Within LAK, Heusler SnFe2Ti (space group Fm-3m, #225) is found to have a volume per atom of 14.0 Å³ per atom. In experiments on SnFe2Ti (Fm-3m), the volume is 14.01 Å³/atom (diffraction).
Within LDA, cubic SrTiO3 (space group Pm-3m) (remark: doubtful) is found to have a harmonic average of the effective mass of holes over crystal directions of 1.259 m_e.
Zr3SrBa2O9 (space group Pmm2, #25) was studied in PBE, where its volumetric mass density equals 5.757 g cm⁻³, its mean nearest-neighbour distance equals 2.257 angstrom, its unit-cell parameter a equals 4.215 angstrom, its lattice parameter b equals 12.64 angstrom, its lattice constant c equals 4.222 angstrom and its ⟨d⟩ from the Zr site to its 5 NNs equals 2.103 angstrom.
Within PBEsol, Al2AsSb (space group R3m) (-0.5% biaxial strain in the (0001) plane) is found to have a strain-induced change in total energy of 0.551 meV per atom and a direction-averaged in-plane stress σip (positive for tension) of -0.652 GPa.